the RPA on formation and cohesion (on r2SCAN's orbitals) run on W2N3 (space group Cm) finished: energy of formation from the elements within the RPA = -0.39 eV atom⁻¹, atomisation energy per atom within the random phase approximation (RPA) = 6.63 eV atom⁻¹
r2SCAN run on Zr4Pt2N (space group Fd-3m) finished: elongation of the equilibrium crystal habit = 1, flatness of the equilibrium crystal shape = 1, area-averaged γ of the equilibrium crystal shape (ECS) = 2.151 J m⁻², E_f of a 5 nm nanoparticle = -1.029 eV atom⁻¹, Wadell sphericity of the Wulff polyhedron = 0.99
HSE06 run on monoclinic Zn3Ta2O8 (space group C2/c) finished: calculated smallest direct gap = 5.45 eV; vs measured: band gap = 4.5 eV (powder, UV-Vis diffuse reflectance)
PBEsol run on ThGa2 (space group I41/amd), (110) surface finished: work function φ = 3.86 eV
r2SCAN+U, Reuss's bound at 300 K run on CaMoO3 (space group Pnma) finished: r2SCAN+U Reuss bulk modulus BR at room temperature = 170.9 GPa
r2SCAN+rVV10 run on perovskite-type CeRh3B finished: density = 10.35 g/cm³, signed distance to the hull of all other phases (positive above) = 3 meV atom⁻¹, atomisation energy per atom = 6.41 eV atom⁻¹, Fermi-level density of states = 0.75 per eV per atom
r2SCAN run on antifluorite K2O (space group Fm-3m) finished: density = 2.43 g/cm³, signed distance to the hull of all other phases (positive above) = -194 meV atom⁻¹, atomisation energy per atom = 2.68 eV atom⁻¹; vs measured: density = 2.32 g/cm³ (CaF2 type), cohesive energy = 2.72 eV per atom (heats of formation)
r2SCAN run on rhombohedral Ca3Pd7B2 (space group R-3m), (10-14) face finished: surface energy σ = 1.25 J m⁻²
r2SCAN+rVV10 run on tetragonal MgHgSe2 (space group I-42d), (102) face finished: surface energy σ = 0.46 J m⁻²
r2SCAN+rVV10 run on tetragonal AgCd2InSe4 (space group I-42m), (110) face finished: surface energy σ = 0.47 J m⁻²
r2SCAN run on Ta6Fe7 (space group R-3m) finished: total magnetic moment per atom = 0.00 Bohr magnetons per atom
r2SCAN run on Ba2Sc2O5 (space group Pbam), neutral Sc vacancy finished: change in net magnetic moment per vacancy = 1 Bohr magnetons